trigonal Sc3CSbN (P-3m1) by DFT (r2SCAN) -> shear modulus μ 72.1 GPa, elastic modulus 179 GPa, Poisson's ratio (μ) 0.24, mass per unit volume 4.96 g/cm³, bulk modulus of elasticity 115 GPa, elastic anisotropy (universal index) 0.13
SrSbO2F (P21/m) by DFT (r2SCAN) -> shear modulus μ 17.4 GPa, elastic modulus 45.1 GPa, Poisson's ratio (μ) 0.29, mass per unit volume 4.58 g/cm³, bulk modulus of elasticity 30.0 GPa, elastic anisotropy (universal index) 5.6
rhombohedral Ni3Ca (R-3m) by DFT (r2SCAN) -> shear modulus μ 53.9 GPa, elastic modulus 140 GPa, Poisson's ratio (μ) 0.30, mass per unit volume 6.33 g/cm³, bulk modulus of elasticity 116 GPa, elastic anisotropy (universal index) 0.25
orthorhombic MoYO3 (Pnma) by r2SCAN+U -> shear modulus μ 71.3 GPa, elastic modulus 190 GPa, Poisson's ratio (μ) 0.33, mass per unit volume 6.25 g/cm³, bulk modulus of elasticity 181 GPa, elastic anisotropy (universal index) 0.39
Mg3IrPd2Ga3 (P-62m) by DFT (r2SCAN) -> shear modulus μ 42.3 GPa, elastic modulus 112 GPa, Poisson's ratio (μ) 0.33, mass per unit volume 7.90 g/cm³, bulk modulus of elasticity 103 GPa, elastic anisotropy (universal index) 0.62
rhombohedral NiBa2Ge (R3m) by r2SCAN+rVV10 -> shear modulus μ 5.7 GPa, elastic modulus 15.6 GPa, Poisson's ratio (μ) 0.35, mass per unit volume 4.78 g/cm³, bulk modulus of elasticity 16.7 GPa, elastic anisotropy (universal index) 12
trigonal AgPt4Pd7 (P-3m1) by DFT (r2SCAN) -> shear modulus μ 58.4 GPa, elastic modulus 160 GPa, Poisson's ratio (μ) 0.37, mass per unit volume 14.9 g/cm³, bulk modulus of elasticity 199 GPa, elastic anisotropy (universal index) 1.1
Mg3Al2Si3O12 (Ia-3d) by DFT (r2SCAN) -> shear modulus μ 93.7 GPa, elastic modulus 239 GPa, Poisson's ratio (μ) 0.27, mass per unit volume 3.57 g/cm³, bulk modulus of elasticity 175 GPa, elastic anisotropy (universal index) 0.00 [measured: shear modulus 89 GPa (pyrope, garnet, single crystal, 298 K), Poisson's ratio 0.274 (295 K, Voigt-Reuss-Hill average of measured elastic constants), density 3.582 g/cm³ (garnet), bulk modulus 173 GPa (pyrope)]